Calculated properties

crystal & symmetry & system & method & remark & result & experiment \\
\hline
AsLi$_2$O$_6$Sb & R3 & - & DFT-r2SCAN & - & lattice constant a 5.023 Å; lattice constant c 14.21 Å; density 4.919 g/cm³; mean distance to the nearest neighbour 1.895 Å & - \\
MoPt2-type Ni$_2$V & - & ε_[100] = -1%, uniaxial & MEAM (force field) & doubtful: it relaxed to a cell whose proportions differ from the given one's by over 8% & lowest optical phonon at the zone centre (negative if imaginary) 230.6 cm⁻¹ & - \\
HfMoN$_2$ & P$\bar{3}$m1 & - & DFT-PBE & - & volume 11 Å³/atom & - \\
V2Se5 & Cmmm & - & DFT-PBE & doubtful: it includes the strain energy of another functional's geometry & energy relative to the I4/mmm structure -85.98 meV/atom & - \\
Ta3CN2 & Imm2 & - & PET-OMat-S (machine-learned potential) & - & formation energy -0.9 eV/atom & - \\
La2MnCoPb2 & P-4m2 & - & DFT-r2SCAN & - & magnetic moment 1.0 μB/atom & - \\
BeAl & P-6m2 & at 16 GPa & DFT (LDA) & - & volume 11 Å³/atom & - \\
ordered In$_{0.75}$Al$_{0.25}$Sb & Pmm2 & -0.75% (100) biaxial strain & DFT-PBEsol & - & volume 33 Å³/atom & - \\
As$_2$CaHf & R$\bar{3}$m & +1% (0001) biaxial strain & DFT-PBEsol & - & volume 22 Å³/atom & - \\
AgNi & Pm$\bar{3}$m & - & SevenNet-0 (machine-learned potential) & without LO-TO splitting & highest zone-center phonon 198 cm-1 & - \\
GeSi3O8 & C2 & - & DFT-PBE & - & lattice constant a 7.194 Å; lattice constant b 7.190 Å; lattice constant c 7.095 Å; density 2.578 g/cm³; mean distance to the nearest neighbour 1.639 Å; β of the conventional cell 90.29 ° & - \\
InNaO$_6$Zr$_2$ & P4/mmm & - & DFT-PBE & doubtful & density of states within about 0.2 eV of the Fermi level 0.085 states/eV per atom & - \\
ordered Cd$_{0.5}$Hg$_{0.5}$S$_{0.5}$Te$_{0.5}$ & R3m & - & MACE-MPA-0 (machine-learned potential) & - & formation energy -0.3 eV/atom & - \\
Ag$_3$Co$_2$CuSn$_2$ & Amm2 & - & DFT-PBE & - & magnetic moment 0.3 μB/atom & - \\
ordered Mg$_{0.5}$Zn$_{0.5}$O & P3m1 & - & DFT-r2SCAN & - & calculated band gap 2.2 eV & Mg0.5Zn0.5O (alloy, P63mc): band gap 4.5 eV (film) \\
ordered Sn$_{0.5}$Ge$_{0.5}$Se$_{0.5}$Te$_{0.5}$ & - & sheet, uniaxial ε = -0.8% along the shortest lattice translation & rev-vdW-DF2 & - & transverse strain in the plane 0.956 % & - \\